Simulation summary

B11 TiAg [P4/nmm]; r2SCAN-L; lattice constant a: 2.909 Å; lattice constant c: 8.216 Å [expt.: a = 2.903 Å]
potassium triniobate [Cmcm]; B3LYP (remark: the highest polar mode's); TO phonon at Γ: 1000 cm⁻¹
perovskite KCuF3 [I4/mcm]; BLYP (remark: without LO-TO splitting); top optical phonon: 455 cm⁻¹
lithium barium fluoride [Pm-3m]; revPBE+D3; lattice constant a: 4.024 Å [expt.: a = 3.996 Å (inverse cubic perovskite, X-ray powder diffraction)]
pyrite-type manganese ditelluride; HSE06+D3 (remark: D3 may have made this false); volume: 26.4 Å³ per atom [expt.: volume = 27.89 Å³/atom (diffraction)]
alpha-zirconium tungstate, based on the r2SCAN crystal structure; G0W0 and the Bethe-Salpeter equation, for the lowest exciton, which may be dark or indirect; computed optical gap: 4.41 eV [expt.: band gap = 4.0 eV (powder)]
zinc selenide; OFR2; isotropic shear modulus: 29.0 GPa; isotropic Young's modulus: 75.9 GPa; isotropic Poisson's ratio: 0.308; elastic constant C11: 89.9 GPa; elastic constant C12: 53.9 GPa; elastic constant C13: 53.9 GPa [expt.: shear modulus = 28.9 GPa (polycrystal, ultrasonic pulse-echo overlap), Young's modulus = 70 GPa, Poisson's ratio = 0.28 (polycrystal, CVD), C11 = 85.9 GPa (zinc blende), C12 = 48.81 GPa (cubic, single crystal, 298 K)]
Li2In2GeSe6 [Cc], geometry from r2SCAN plus rVV10 nonlocal correlation; r2SCAN0; computed band gap: 3.05 eV [expt.: optical gap = 2.3 eV (at an unstated temperature)]
AgBiP2S6 [P-1]; r2SCAN (remark: it relaxed far from the starting structure); volume: 23.1 Å³ per atom [expt.: volume = 21.67 Å³/atom (293 K, diffraction)]
diopside (calcium magnesium metasilicate); HSE06+D3; bulk modulus: 122 GPa [expt.: bulk modulus = 111.2 GPa (diopside)]
Cu6Sn5 [C2/c]; RPBE; volume: 19.0 Å³ per atom [expt.: volume = 17.78 Å³/atom (diffraction)]
A-type cerium(III) oxide; r2SCAN+D3; volume: 15.6 Å³ per atom [expt.: Ce2O3 (P321): volume = 15.80 Å³/atom (diffraction)]
ZnTe [F-43m]; RPBE; elastic constant C33: 57.0 GPa; elastic constant C44: 27.7 GPa; elastic constant C66: 27.7 GPa [expt.: C44 = 31.2 GPa (300 K)]
HoRh [Pm-3m]; LDA; volume: 18.3 Å³ per atom [expt.: volume = 19.44 Å³/atom (diffraction)]
B1 silver bromide; vdW-DF3-opt2 (remark: without LO-TO splitting); top optical phonon: 87 cm⁻¹ [expt.: highest zone-centre phonon = 79 cm⁻¹ (290 K, far-infrared reflection)]
silver; OFR2; isotropic shear modulus: 32.1 GPa; isotropic Young's modulus: 88.2 GPa; isotropic Poisson's ratio: 0.375; elastic constant C11: 141 GPa; elastic constant C12: 106 GPa; elastic constant C13: 106 GPa [expt.: shear modulus = 30.3 GPa (293 K, isotropic aggregate), Young's modulus = 82.7 GPa (293 K, isotropic aggregate), Poisson's ratio = 0.37 (fcc, annealed), C11 = 120 GPa (fcc, single crystal, 298 K), C12 = 89.4 GPa (single crystal)]
B20 PtAl [P2_13]; vdW-DF2; lattice constant a: 5.036 Å [expt.: a = 4.864 Å (cubic chiral B20 (FeSi type), 300 K, powder XRD)]
euclase (BeAlSiO4(OH)); MS2; energy of formation: -2.64 eV per atom [expt.: formation enthalpy = -2533 kJ/mol (euclase, 298 K)]
Li2In2GeS6 [Cc]; vdW-DF3-opt2; energy of formation: -0.81 eV per atom
cobalt antimonate [P4_2/mnm]; PBE+U; volume: 11.8 Å³ per atom [expt.: volume = 11.14 Å³/atom (diffraction)]
CdI2-type manganese(II) iodide; BLYP (remark: it relaxed far from the starting structure); lattice constant a: 4.280 Å; lattice constant c: 12.366 Å [expt.: a = 4.16 Å]
Gd-211 (Gd211); RPBE; electronic permittivity: 6.37
infinite-layer LaNiO2; vdW-DF3-opt2 (remark: in its own antiferromagnetic order); net moment: 0.00 μB per atom
chalcopyrite cadmium silicon arsenide; r2SCAN; electronic permittivity: 11.3 [expt.: electronic permittivity = 11.6 (in the basal plane)]